Crystal & Space group & System & Functional & Remark & Computed bandgap energy [eV] & expt. \\
\hline
monoclinic Bi3Li2NaS6 & C2/m & +3% biaxial strain in the (010) plane, other dimensions held & DFT (r2SCAN) & - & 1.75 & - \\
orthorhombic ordered Sn0.25Si0.75 & Pmn2_1 & +1.8% shear strain between [010] and [100] & hybrid DFT (HSE06) & - & 0.75 & - \\
rhombohedral LuAP (LuAlO3) & R3c & - & BLYP & - & 5.43 & - \\
trigonal ordered Zn0.5Hg0.5Se0.5Te0.5 & P3m1 & - & DFT (LDA) & - & 0.00 & - \\
orthorhombic Al2Rh4NbTi & Pmm2 & on the lattice of TiNbCo4Al2 & DFT (LDA) & - & 0.00 & - \\
M'-dysprosium tantalate & - & - & r2SCANh & not the ground state & 3.97 & - \\
orthorhombic Nb2CN & Pmm2 & +2% biaxial strain in the (100) plane & DFT (r2SCAN) & - & 0.00 & - \\
rutile-type silica & - & +6.75% shear strain between [001] and [110] & PW91 & - & 5.50 & unstrained SiO2 (P42/mnm): optical gap 8.75 eV (single crystal, 290 K, optical absorption threshold) \\
Sb3AlPAs3 & Pm & on the lattice of In3AlPAs3 & hybrid DFT (HSE06) & - & 0.00 & - \\
monoclinic MoNbTi2S8 & C2/m & -0.5% biaxial strain in the (100) plane & GFN1-xTB (tight binding) & - & 0.00 & - \\
Ba2SrTi3O9 & Pmm2 & +1% uniaxial strain along [010] & PBE0 & - & 4.01 & - \\
hexagonal Co3ErB2 & P6/mmm & - & DFT (PBEsol) & - & 0.00 & - \\